DFT results

* Sr6CaSn(BO3)6 (R-3), electrons: HSE06+SOC Seebeck coefficient S at T = 900 K and doping concentration 1e+18 cm⁻³ -579 μV/K, Seebeck coefficient S at T = 900 K and doping concentration 1e+19 cm⁻³ -382 μV/K, Seebeck coefficient S at T = 900 K and doping concentration 1e+20 cm⁻³ -193 μV/K, Seebeck coefficient S at T = 900 K and doping concentration 1e+21 cm⁻³ -42 μV/K
* tetragonal CoZnMg6O8 (P4/mmm), temperature: 600 K: r²SCAN+U lattice thermal conductivity along the a axis 12 W/m-K, phonon thermal conductivity along b 12 W/m-K, lattice thermal conductivity along the c axis 9.7 W/m-K
* 1T-PdTe2: DFT-r2SCAN bulk resistivity at room temperature 23 micro-ohm cm [experiment: resistivity = 60 μΩ cm (CdI2 type, ceramic, 300 K, electrical resistivity)]
* monoclinic WSrBa2O6 (C2/m): DFT-r2SCAN strongest IR peak position 547 1/cm, band strength A of the most intense IR absorption 1513 km/mol, IR intensity summed over all modes 10329 km/mol, highest polar longitudinal optical phonon frequency 700 1/cm
* RbHoS2 (R-3m): r²SCAN+rVV10 mean on-site force constant Φ_ii of Rb 41 N/m, mean on-site force constant Φ_ii of Ho 137 N/m, mean on-site force constant Φ_ii of S 100 N/m
* monoclinic TaLi3O4 (P2/c), temperature: 300 K: DFT-r2SCAN frequency ω at which the normalized cumulative κ_L of 100 nm grains reaches 50% 62 1/cm, frequency ω at which the normalized cumulative κ_L of 100 nm grains reaches 90% 209 1/cm
* orthorhombic FeNaCl4 (P2_12_12_1): r²SCAN+U+rVV10 volume 25 Å^3/atom [experiment: volume = 26.45 Å³/atom (diffraction)]
* tetragonal IrRuO4 (I4_1md): DFT-r2SCAN pressure coefficient of the highest-frequency mode 5.3 cm-1/GPa, −d ln ω_max/d ln V 2.00, γ_min for phonon modes with ω ≥ 50 cm-1 -2.8, K_0 277 GPa